Simulation summary

formula	symmetry	system	theory	remark	result	measured
Ge3Si7	R3m	-0.8% equibiaxial strain in (010)	GGA-PBEsol	-	calculated smallest direct gap 0.879 eV	-
β-Li3PO4	-	under uniaxial strain of +0.8% in the [001] direction	GGA-PBEsol	-	mean electron effective mass 0.61 m_e	-
ScGaSi2O7	C2	-	GGA-PBE	without LO-TO splitting	highest zone-center phonon frequency 1096 cm-1	-
Ga2SeS	-	sheet, +3% biaxial strain in its plane	PBE+D3(BJ)	doubtful	ionization energy 5.74 eV	-
Ti-Ag compound Ti2Ag	I4/mmm	under uniaxial strain of +3% in the [110] direction	PET-OMat-S (machine-learned potential)	-	lowest optical phonon at the zone centre (negative if imaginary) 117.2 cm⁻¹	-
wurtzite HgTe	-	initially wurtzite	MACE-MPA-0 (machine-learned potential)	-	volume 37.1 Å³/atom	HgTe (F-43m): volume 33.70 Å³/atom (diffraction)
Nb2O5 (niobium oxide)	Pbam	-1.5% equibiaxial strain in (001)	GGA-PBE	-	energy relative to the unstrained cell 1.996 meV/atom; mean in-plane stress, positive in tension -1.156 GPa	-
B6N5P	Cm	-1% biaxial strain in the (010) plane	GGA-PBEsol	-	hole mass (harmonic mean over directions) 0.334 m_e; energy relative to the unstrained cell 3.799 meV/atom; mean in-plane stress, positive in tension -8.766 GPa	-
GaAlSb2 (gallium aluminum antimonide)	R3m	uniaxial strain ∥ [11-20]: -4.5%, transverse dimensions constant	PBE0@PBE	-	calculated smallest direct gap 1.635 eV	-
In5ScN6 (indium scandium nitride)	P31m	-	PET-OMat-S (machine-learned potential)	-	lowest optical phonon at the zone centre (negative if imaginary) 94.72 cm⁻¹	-
InAlN2O8	C2	-	B3LYP	-	calculated band gap 5.29 eV	-
Ni-Cu-Sn compound NiCuSn3	P3m1	-	GGA-PBE	-	density 7.648 g/cm³; mean distance to the nearest neighbour 2.694 Å; lattice constant a 4.343 Å; lattice constant c 6.358 Å; mean distance from the Sn site to its first shell of neighbours 3.082 Å	-
Mo2S3Se	Imm2	+1.5% equibiaxial strain in (001)	PBE+D3(BJ)	-	calculated smallest direct gap 1.209 eV	-
B2 HfCo	Pm-3m	-	LDA	doubtful	volume 14.6 Å³/atom	volume 15.84 Å³/atom (diffraction)
Cu2ZrP2	P-3m1	-2.4% uniaxial strain along [0001]	LDA	-	volume 14.6 Å³/atom	-
Hf3S4Se2	-	sheet	GGA-PBEsol	-	ionization energy 5.87 eV	-
Fe-Co-Cu compound Fe2Co5Cu3	P3m1	lattice parameters set to Fe2Co5Pd3 values	GGA-PBEsol	-	density of states within about 0.2 eV of the Fermi level 1.004 states/eV per atom; spin polarisation near the Fermi level -64.69 %; largest spin moment on one atom 2.567 μB	-
Ta-W compound TaW	Cmmm	-2.4% equibiaxial strain in (100)	CHGNet 0.3.0 (machine-learned potential)	without LO-TO splitting	highest zone-center phonon frequency 101 cm-1	-
anatase TiO2	I41/amd	-	GGA-PBEsol	-	mean electron effective mass 0.56 m_e	electron mass 1 m_e (anatase, single crystal)
BiMn2VO7 (bismuth manganese vanadium oxide)	Cm	-1% equibiaxial strain in (001)	GGA-PBE	-	volume 12.4 Å³/atom	-
NiPt6Ge (nickel platinum germanide)	P4/mmm	-	WC	-	density of states within about 0.4 eV of the Fermi level 1.163 states/eV per atom	-
MgCdGe2O4	Pm	-	LDA	-	calculated smallest direct gap 2.061 eV	-
Hf2ZrTiS2Se6	Cm	-0.75% biaxial strain in the (100) plane	LDA	-	density of states within about 0.4 eV of the Fermi level 0.192 states/eV per atom	-
Hf2Zr3TiN6 (hafnium zirconium titanium nitride)	P3m1	-	WC	-	density of states within about 0.4 eV of the Fermi level 0.335 states/eV per atom	-
InGa3Al2N6 (indium gallium aluminum nitride)	Cm	-0.75% equibiaxial strain in (001)	GGA-PBE	-	mean electron effective mass 0.19 m_e	-
Hf2S (hafnium sulfide)	P6_3/mmc	+1.5% equibiaxial strain in (11-20)	GGA-PBE	-	density of states within about 0.2 eV of the Fermi level 0.445 states/eV per atom; energy relative to the unstrained cell 6.819 meV/atom; mean in-plane stress, positive in tension 3.782 GPa	-
GaSe (gallium selenide)	-	sheet	HSE06@PBE	-	calculated smallest direct gap 2.885 eV	-
Ca2GeO4	Pbam	-	MACE-MPA-0 (machine-learned potential)	-	lowest optical phonon at the zone centre (negative if imaginary) -46.18 cm⁻¹	-
Cu3Au-type Pt3Zn	-	-	GGA-PBE	doubtful	mean Fermi velocity 4.082 10⁵ m/s	-
MnZnO3	R32	-1.5% biaxial strain in the (0001) plane	LDA	-	largest spin moment on one atom 2.462 μB	-
Cd-Be-Ti-Pb compound CdBeTiPb2	P4/nmm	-	GGA-PBE	doubtful	density of states within about 0.2 eV of the Fermi level 0.761 states/eV per atom; spin polarisation near the Fermi level -16.23 %; largest spin moment on one atom 0.444 μB	-
HfZrTi2O8 (hafnium zirconium titanium oxide)	I-4	-2.4% equibiaxial strain in (001)	MACE-MPA-0 (machine-learned potential)	-	energy relative to the unstrained cell 17.55 meV/atom; mean in-plane stress, positive in tension -10.82 GPa	-